First-principles data

LDA gives ZrS (space group P4/nmm) (+1% biaxial strain in the (100) plane) a DOS near E_F (about ±0.2 eV) of 0.581 states/eV per atom, a Fermi-surface average of v_F of 5.749 10⁵ m/s, a strain energy of 2.339 meV per atom and an avg. in-plane stress (+ = tension) of 1.870 GPa.
PBE+D3(BJ) predicts that sodium hydride (NaH) (space group No. 225) (-1.2% uniaxial strain parallel to [001]) (remark: doubtful) has a hole effective mass (harmonic mean over directions) of 1.479 m0.
HSE06@PBE gives a two-dimensional crystal of Bi4SeTe5 (uniaxial strain of +2.4% in the sheet plane, transverse to the shortest primitive vector) an IP of 5.55 eV.
LDA gives Ag2H2PCl (space group No. 38) a DOS near E_F (about ±0.2 eV) of 0.079 states/eV per atom.
PET-OMat-S (machine-learned potential) predicts that BST50 (BaSrTi2O6) (space group No. 123) (-1.5% uniaxial strain parallel to [001]) has a cell volume per atom of 12.6 Å^3/atom.
PBE predicts that Ba2ZrTiO6 (space group No. 99) has a computed direct band gap of 2.068 eV.
As measured, unstrained GeO2 (P42/mnm) has a volume of 9.26 Å³/atom (diffraction). PET-OMAD-S (machine-learned potential) predicts that rutile germanium dioxide (ε_biax = -1.5% in the (001) plane) has a cell volume per atom of 9.2 Å^3/atom.
PBEsol predicts that CsRbPb2I6 (space group No. 123) has a computed energy gap of 1.20 eV.
PET-OMat-S (machine-learned potential) gives PtNiGe2 (space group Pmc21) (-1.2% uniaxial strain along [010]) a cell volume per atom of 15.2 Å^3/atom.
HSE06 gives orthorhombic lutetium chromite (ε_biax = +3% in the (001) plane) (remark: not the ground state) a computed energy gap of 4.03 eV.
PBEsol gives Co7Cu3 (space group No. 38) (-1% uniaxial strain parallel to [010]) a cell volume per atom of 10.6 Å^3/atom.
Experimentally, unstrained InSe (phase not stated) has a density of 5.55 g/cm³. PBE+D3(BJ) gives monoclinic indium monoselenide (ε_biax = +2.4% in the (001) plane) a length of lattice vector a of 12.18 Å, a length of lattice vector b of 4.240 Å, a unit-cell parameter c of 4.298 Å, a density of 6.219 g/cm3, an average nearest-neighbor distance of 2.696 Å and a min. In–1NN distance of 2.696 Å.
PBE gives Al3P2As (space group No. 156) (-1% uniaxial strain parallel to [0001]) a cell volume per atom of 21.6 Å^3/atom.
LDA gives FeB2N3 (space group No. 155) (AFM, alternating (10-10) planes) a DOS near E_F (about ±0.4 eV) of 0.428 states/eV per atom and a highest spin moment of any atom of 0.792 μB.
PBEsol predicts that SbGaP2 (space group Pmmn) has a cell volume per atom of 18.9 Å^3/atom.
When Cu2SnS3 (Cc) is measured, the volume is 20.11 Å³/atom (diffraction). r2SCAN predicts that monoclinic dicopper tin trisulfide has a cell volume per atom of 20.0 Å^3/atom.